compound & symmetry & system & functional & remark & theoretical VBM–CBM gap [eV] & measured \\
\hline
Mg7MoO4(O2)6 & P1 & - & HSE06 & - & 1.64 & - \\
Bi2O2Se & #139 & - & G0W0 with spin-orbit coupling & - & 0.97 & - \\
Na2BaSnS4 & #121 & - & HSE06 & - & 3.63 & Na2BaSnS4 (tetragonal, I-42d): band gap = 3.27 eV (single crystal) \\
MgAs2O6 & #162 & - & HSE06 & - & 5.34 & - \\
Hg15Cd16IrO16Se16 & P1 & - & r²SCAN & - & 0.00 & - \\
In2SnO5 & Pnnm & - & HSE06 & - & 2.62 & - \\
ScVO4 & Cmcm & - & HSE06 & - & 4.63 & ScVO4 (I41/amd): optical gap = 3.49 eV (77 K, lowest band of the luminescence excitation spectrum) \\
CaPrAlO4 & #107 & - & HSE06 & 4f levels left out & 4.51 & - \\
Sr3Al2O6 & #148 & - & G0W0 with spin-orbit coupling & - & 5.96 & Sr3Al2O6 (Pa-3): band gap = 6.3 eV \\
orthorhombic BaSi2 & Pnma & - & HSE06 & - & 1.25 & band gap = 1.24 eV (diffuse reflectance) \\
Ca16Al23SbO52 & I-4 & - & HSE06 & - & 2.93 & - \\
Y4Ti3O12 & #148 & - & r²SCAN & - & 3.26 & - \\
BePo & #160 & NM calculation & r²SCAN & - & 1.32 & - \\
Gd2W4O15 & #2 & - & HSE06 & - & 4.61 & - \\
Gd2Mo4O15 & #14 & - & r²SCAN+U & - & 3.81 & - \\
Bi2Mo3O12 & #14 & - & G0W0 with spin-orbit coupling & - & 4.37 & band gap = 2.88 eV \\
Mg2BN2Br & #15 & - & r²SCAN+rVV10 & - & 3.93 & - \\
NdSb3Se6 & #11 & - & HSE06 & 4f levels left out & 1.09 & - \\
orthorhombic LaInO3 & #62 & - & HSE06 & - & 4.34 & - \\
monoclinic SrNb2O6 & - & - & HSE06 & - & 4.54 & band gap = 4.18 eV (powder, UV-vis diffuse reflectance absorption edge) \\
Bi2GeS4 & #166 & - & HSE06 & - & 1.10 & - \\
AgZnInTe3 & C2221 & - & HSE06 & - & 1.27 & - \\
chalcopyrite AgGaS2 & I-42d & - & DD-r²SCANH with spin-orbit coupling & - & 2.65 & band gap = 2.63 eV (chalcopyrite, direct) \\
Ag3(NO3)Se & #198 & - & HSE06 & - & 2.26 & - \\
ZrWO5 & #15 & - & HSE06 & - & 4.09 & - \\
Ge2As2Se5 & #164 & - & DD-RSH-CAM with spin-orbit coupling & - & 0.46 & - \\
WSb2O6 & P-1 & - & r²SCAN & - & 1.82 & WSb2O6 (P-1): band gap = 2.42 eV (nanostructure, UV-vis absorption edge of a suspension) \\
TaNb2O7F & Cmm2 & no spin & HSE06 & - & 3.86 & - \\
La4Zn3O9 & #14 & - & r²SCAN & - & 3.19 & - \\
Nowotny–Juza LiZnP & - & - & r²SCAN+rVV10 & - & 1.52 & band gap = 2.04 eV (half-Heusler) \\
NaYI4 & P2/c & - & HSE06 & - & 4.00 & - \\
CaCd15Se16 & Im-3m & - & B3LYP & - & 0.52 & - \\